crystal	symmetry	case	functional	remark	result	experiment
Hf$_{2}$ZrTiO$_{8}$	#111	uniaxial strain ∥ [100]: -0.8%	DFT (PBE)	-	computed band gap 3.3 eV	-
SnSi$_{2}$	#225	-	r2SCAN meta-GGA	-	energy of formation 0.9 eV per atom	-
LiAlO2	P63/mmc	-	HSE06 hybrid DFT	-	computed smallest direct gap 5.726 eV	-
chromic chloride (CrCl$_{3}$)	-	2D sheet, in-plane strain: +3%, biaxial	HSE06 hybrid DFT	-	computed band gap 3.7 eV	-
β-stannous selenide	-	-	rev-vdW-DF2	-	density 6.129 g/cm³; mean distance to the nearest neighbour 2.741 Å; lattice constant a 4.264 Å; lattice constant b 11.76 Å; shortest distance from Sn to another atom 2.741 Å	SnSe (Pnma): density 6.18 g/cm³ (theoretical (fully dense) density)
LiInOTe	Pmm2	-2.25% biaxial strain in the (001) plane	r2SCAN meta-GGA	doubtful: it relaxed to a cell whose proportions differ from the given one's by over 8%; without LO-TO splitting	top optical phonon 441 cm⁻¹	-
GaBAsP	#160	uniaxial strain ∥ [1$\bar{1}$00]: -0.75%	rev-vdW-DF2	-	computed band gap 0.6 eV	-
TiHfCN	#123	(001) biaxial strain, ε = -1%	MS2	-	computed band gap 0.0 eV	-
HfNb3O8	Cmmm	+1.6% uniaxial strain along [100]	DFT (PBEsol)	-	volume 12 Å³ per atom	-
Al4SnO8	C2/m	-	DFT (PBEsol)	-	volume 11 Å³ per atom	-
CaPb$_{3}$I$_{8}$	-	2D sheet, in-plane strain: +1.5%, biaxial	PBE+D3(BJ)	-	electron affinity 3.8 eV	-
GaVC₂	R3m, no. 160	-	DFT (PBEsol)	doubtful	volume 12 Å³ per atom	-
Sc$_{5}$InN$_{6}$	#10	uniaxial strain ∥ [010]: +2%	MACE-MPA-0 (machine-learned potential)	-	volume 12 Å³ per atom	-
rock salt scandium monoantimonide	-	uniaxial strain ∥ [001]: -1%	DFT-LDA	without LO-TO splitting	top optical phonon 242 cm⁻¹	-
Pt2SSe	P-6m2	-	MACE-MPA-0 (machine-learned potential)	without LO-TO splitting	top optical phonon 151 cm⁻¹	-
stannite Cu2CdSnSe4	I-42m	at 1 GPa	r2SCAN meta-GGA	-	computed band gap 0.0 eV	Cu2CdSnSe4 (tetragonal, I-42m) at ambient pressure: band gap 0.89 eV
moly disulfide (MoS$_{2}$)	-	2D sheet	DFT (PBE)	-	computed band gap 1.7 eV	-
PbHfO$_{2}$S	#123	-	LAK	-	volume 18 Å³ per atom	-
ScBN2	Pmn21	-	DFT-LDA	-	hole mass (harmonic mean over directions) 0.480 m_e	-
TaNbTiN$_{3}$	#187	uniaxial strain ∥ [11$\bar{2}$0]: -1%	DFT (PBE)	-	lattice constant a 2.967 Å; lattice constant c 16.36 Å; density 9.751 g/cm³; mean distance to the nearest neighbour 2.172 Å; shortest distance from Ta to its first shell of neighbours 2.173 Å; longest distance from Ta to its first shell of neighbours 2.217 Å	-
strontium disilicide (SrSi$_{2}$)	#164	-	DFT (PBE)	-	density 3.370 g/cm³; mean distance to the nearest neighbour 2.679 Å; lattice constant a 3.986 Å; lattice constant c 5.148 Å; mean distance from the Sr site to its 6 nearest neighbours 3.169 Å	SrSi2 (cubic, P4332): density 3.45 g/cm³ (about 1.5 wt% Ca impurity, X-ray density)
Pb$_{5}$P	#155	-	DFT (PBEsol)	-	energy of formation 0.2 eV per atom	-
Li$_{2}$Sr$_{2}$Mg$_{2}$O$_{5}$	#164	-	DFT (PBE)	without LO-TO splitting	top optical phonon 614 cm⁻¹	-
ordered Mg$_{0.5}$Hg$_{0.5}$S	#115	(001) biaxial strain, ε = -2.4%	DFT (PBE)	-	computed band gap 1.1 eV	-
ordered InSe$_{0.5}$S$_{0.5}$	-	2D sheet	DFT-LDA	without LO-TO splitting	top optical phonon 286 cm⁻¹	-
zinc-blende ZnS	F-43m	+1.5% uniaxial strain along [111]	PBE+D3(BJ)	-	volume 20 Å³ per atom	unstrained ZnS (F-43m): volume 19.78 Å³/atom (diffraction)
GaAlPSb	#25	-	PET-OMat-S (machine-learned potential)	without LO-TO splitting	top optical phonon 381 cm⁻¹	-
VSn$_{3}$S$_{8}$	#10	uniaxial strain ∥ [010]: -1.6%	PBE+D3(BJ)	-	volume 21 Å³ per atom	-
Ga$_{3}$NSb$_{2}$	#156	-	DFT (PBE)	-	density of states within about 0.2 eV of the Fermi level 0.235 states/eV per atom	-
Al$_{4}$PSbAs$_{2}$	#82	(001) biaxial strain, ε = +1.6%	DFT (PBEsol)	doubtful	static permittivity 12	-
nitratine (NaNO3)	R-3c	-	DFT (PBE)	-	lowest optical phonon at the zone centre (negative if imaginary) 66.64 cm⁻¹; mean electronic relative permittivity 2.210; long-wavelength refractive index (mean over directions) 1.487; birefringence (extraordinary less ordinary index) -0.225	refractive index 1.5 (nitratine, at 589 nm, mean refractive index), size of the birefringence 0.251 (soda-niter, single crystal, at 589 nm)
Nb$_{5}$C$_{6}$	#193	-	DFT (PBEsol)	doubtful: it includes the strain energy of another functional's geometry	energy of formation -0.1 eV per atom	-